First-principles data

With r2SCAN, we obtain for Ba2FeCo3As4 (Cm) a formation enthalpy of -0.64 eV per atom. With r2SCAN, we obtain for the (20-21) surface of YFe3Co2 (P6/mmm) a surface energy γ of 2.10 J/m^2. With r²SCAN+rVV10, we obtain for In3P2 (R-3m) an average volume per atom of 22.1 Å3/atom. Calculations on Cu4HfO4 (Pcca) with r2SCAN yield a calculated VBM–CBM gap of 1.64 eV. Calculations on full-Heusler ScAu2Al with r2SCAN yield a mass density of 11.01 g/cm3, a cohesive energy per atom of 4.35 eV per atom and a DOS at the Fermi level of 0.44 per eV per atom. With r²SCAN, with a core hole, we obtain for Re3HSe4 (P-1) (element: Re) a mean Re 4f7/2 core-level binding energy from core-hole calculations of 41.03 eV and a largest Re 4f7/2 core-level shift between any two sites of 0.17 eV. Calculations on dimagnesium silicate (R-3) with r2SCAN yield a magnetic moment per atom of 0.00 μB per atom. Calculations on niobium monoarsenide (I41md) with r2SCAN yield a mass density of 7.92 g/cm3, an energy relative to competing phases of -107 meV atom⁻¹, a cohesive energy per atom of 5.44 eV per atom and a DOS at the Fermi level of 0.06 per eV per atom. Experiment gives it a density of 7.93 g/cm³ (tetragonal). With r²SCAN+rVV10, we obtain for RuWO4N (P42/ncm) a mass density of 7.79 g/cm3, an energy relative to competing phases of 5 meV atom⁻¹ and a cohesive energy per atom of 6.07 eV per atom. Calculations on YScTiO5 (Pbam) with r2SCAN yield an average volume per atom of 11.9 Å3/atom. Calculations on β-manganese(IV) oxide (P42/mnm) with r2SCAN yield an average volume per atom of 9.2 Å3/atom. Measurements on it find a volume of 9.26 Å³/atom (diffraction). With HSE06 fit to orders, we obtain for TiV2O4 (P-3m1) (transition: Néel) a θCW (HSE06, fit to magnetic configurations) of -615 K.